First-principles data

Calculations on FeCo2Pt in P4/mmm with optB88-vdW yield an E_form of -0.1 eV atom⁻¹.

With HISS, we obtain for AlCo in P2_13 a calculated smallest direct gap of 0.743 eV.

Calculations on CoIrMnGe in F-43m (external pressure of 9 GPa) with PBEsol (remark: without LO-TO splitting) yield a maximum zone-center phonon frequency (no LO-TO splitting) of 269 cm⁻¹.

Calculations on Se2S in C2 with r2SCAN+D3(BJ) (remark: doubtful: it relaxed to a cell whose proportions differ from the given one's by over 8%; without LO-TO splitting) yield a maximum zone-center phonon frequency (no LO-TO splitting) of 335 cm⁻¹.

With LDA, we obtain for LuMgNO in P4/mmm an E_form of -2.5 eV atom⁻¹.

As measured, Bi3Sr2 (Pnna) has a volume of 35.03 Å³/atom (diffraction). With BEEF-vdW, we obtain for Bi3Sr2 in C2/m an average volume per atom of 37 A^3/atom.

With MACE-MPA-0 (machine-learned potential), we obtain for Li2Sr2SiGe in P4mm (remark: without LO-TO splitting) a maximum zone-center phonon frequency (no LO-TO splitting) of 344 cm⁻¹.

Experimentally, CdS (F-43m) has a highest zone-centre phonon of 246 cm⁻¹ (film, 4.1 nm, 100 K, in situ resonant Raman). With PBEsol, we obtain for zinc-blende CdS in F-43m ((111) plane strained biaxially by +1%) (remark: without LO-TO splitting) a maximum zone-center phonon frequency (no LO-TO splitting) of 230 cm⁻¹.

Calculations on AlSbO2 in C2/m with PBEsol yield a density of states within about 0.4 eV of the Fermi energy of 0.153 states/eV per atom and a max. Γ phonon freq. (computed cell) of 604.4 cm⁻¹.

With rev-vdW-DF2, we obtain for SnAl2ZnO6 in P-3m1 ((0001) plane strained biaxially by +1.6%) (remark: without LO-TO splitting) a maximum zone-center phonon frequency (no LO-TO splitting) of 841 cm⁻¹.

Calculations on HgBe3Te4 in P-43m ((110) plane strained biaxially by +3%) with B3PW91 yield a calculated smallest direct gap of 1.957 eV.

Calculations on HgSnCd2S2Te2 in Cm with HSE06 (remark: doubtful: the cell and its end members may not have kept one structure) yield a ΔH_mix relative to CdHgSTe (Cm) and CdSnSTe (Cm) of 38.89 meV per atom.

With PBEsol, we obtain for ZnCd3SeTe3 in R3m ((10-10) plane strained biaxially by -1.5%) an average volume per atom of 31 A^3/atom.

Calculations on SnSrLa2O6 in R-3 with r²SCAN yield a calculated band gap of 4.4 eV.

Calculations on BaNa2P2 in I4/mmm with PET-MAD-S 1.6 (machine-learned potential) yield a shear modulus (VRH average) of 32.01 GPa, an E_Hill of 74.88 GPa, a second-order elastic constant C11 of 90.62 GPa, a second-order elastic constant C12 of 16.63 GPa, a second-order elastic constant C13 of 13.66 GPa and a second-order elastic constant C33 of 73.09 GPa.

Calculations on AlNaAsH in P6_3mc (uniaxially strained by +1% along [11-20]) with r²SCAN yield an average volume per atom of 19 A^3/atom.

With PBEsol, we obtain for PbBaBO3Br in P3 a compression modulus of 25 GPa.

Calculations on Sn5Si3 in Cm with PBEsol yield a max. Γ phonon freq. (computed cell) of 341.9 cm⁻¹.

With r²SCAN, we obtain for ZnNi2Sb in Fm-3m an average volume per atom of 14 A^3/atom.

Calculations on CaSe3 in Cmcm with r²SCAN yield a density of 4.231 g cm⁻³, an avg. NN distance rNN of 2.540 angstrom, a lattice constant a of 8.238 angstrom, a unit-cell edge length b of 9.568 angstrom, a unit cell dimension c of 5.517 angstrom and a Ca–neighbour distance averaged over the 10 closest atoms of 3.198 angstrom.

With r2SCAN+rVV10, we obtain for TiZrSe3Te in P3m1 a frequency of the lowest Γ-point optical mode (negative values denote imaginary frequencies) of 24.98 cm⁻¹.

Calculations on Hf3Si2 in P4/mbm ((110) plane strained biaxially by -2%) with OFR2 yield an average volume per atom of 17 A^3/atom.

With PBEsol, we obtain for SnZnSc2O6 in R3 (+2% uniaxial deformation along [0001], cell otherwise fixed) a frequency of the lowest Γ-point optical mode (negative values denote imaginary frequencies) of 91.44 cm⁻¹, an average ε∞ of 4.767, an isotropically averaged refractive index n(λ → ∞) of 2.183 and a ne − no of -0.040.

With PBEsol, we obtain for Pt2Ni3 in R-3m a frequency of the lowest Γ-point optical mode (negative values denote imaginary frequencies) of 54.60 cm⁻¹.